{"compound": "Na₂PdC₂", "space_group": "P-3m1, No. 164", "system": "-1.2% strain applied along the [0001] axis", "observed": "unstrained Na2PdC2 (P-3m1): smallest direct gap = 2.09 eV (powder, diffuse reflectance)", "method": "HSE06 hybrid DFT", "calculated min. direct gap [eV]": 1.674, "elastic strain energy [meV atom⁻¹]": 3.147, "σ (uniaxial, tension positive) [GPa]": -4.276}
{"compound": "MgHfGa₂", "space_group": "P4/mmm, No. 123", "method": "DFT-LDA", "remark": "without LO-TO splitting", "maximum zone-center phonon frequency (no LO-TO splitting) [cm⁻¹]": 304}
{"compound": "HfSnO₄", "space_group": "Cmmm, No. 65", "system": "under 3 GPa pressure", "method": "TM", "calculated min. direct gap [eV]": 2.597}
{"compound": "Rh3Zn", "space_group": "Pmmm", "method": "HISS", "calculated band gap [eV]": 0.0}
{"compound": "Mg₂CdZnSe₄", "space_group": "R3m, No. 160", "method": "PBEsol+D3(BJ)", "harmonic mean of the directional hole effective masses [m_e]": 0.375}
{"compound": "Mg₃Zn₃S₂Te₃Se", "space_group": "Cm, No. 8", "system": "-2% strain applied along the [010] axis", "method": "DFT (PBEsol)", "average volume per atom [Å^3/atom]": 26}
{"compound": "stannite Ag₂ZnGeSe₄", "method": "r2SCAN meta-GGA", "formation energy [eV/atom]": -0.4}
{"compound": "Fe₂Mn₃Ni", "space_group": "C2/m, No. 12", "method": "DFT (PBEsol)", "remark": "not the ground state; doubtful", "Mn-site bond length averaged over the 12 nearest neighbours [Å]": 2.443}
{"compound": "Y₃GaO", "space_group": "Pm-3m, No. 221", "method": "HISS", "calculated band gap [eV]": 0.0}
{"compound": "BaRh2Cd", "space_group": "R-3m", "method": "RPA@r2SCAN", "formation energy [eV/atom]": -0.1}
{"compound": "LaAgSi", "space_group": "I4₁md, No. 109", "system": "biaxially strained by +1.2% in the (001) plane", "method": "PET-MAD-S 1.6 (machine-learned potential)", "average volume per atom [Å^3/atom]": 24}
{"compound": "GeSi3O8", "space_group": "P2/m", "method": "r2SCAN meta-GGA", "average volume per atom [Å^3/atom]": 8}
{"compound": "AuAg", "space_group": "P-6m2, No. 187", "method": "PET-OMAD-S (machine-learned potential)", "remark": "without LO-TO splitting", "maximum zone-center phonon frequency (no LO-TO splitting) [cm⁻¹]": 143}
{"compound": "In₅As₃Sb₂", "space_group": "R3m, No. 160", "method": "PET-OMAD-S (machine-learned potential)", "bulk elastic modulus [GPa]": 46}
{"compound": "Ga₂Al₃As₅", "space_group": "R3m, No. 160", "method": "GFN1-xTB (tight binding)", "Hill-averaged shear modulus GH [GPa]": 29.01, "Young's modulus (Voigt–Reuss–Hill average) [GPa]": 75.36, "second-order elastic constant C11 [GPa]": 107.8, "second-order elastic constant C12 [GPa]": 43.55, "second-order elastic constant C13 [GPa]": 36.78, "second-order elastic constant C33 [GPa]": 112.5}
{"compound": "Na₂PbGeCl₆", "space_group": "R3, No. 146", "method": "WC", "calculated min. direct gap [eV]": 3.589}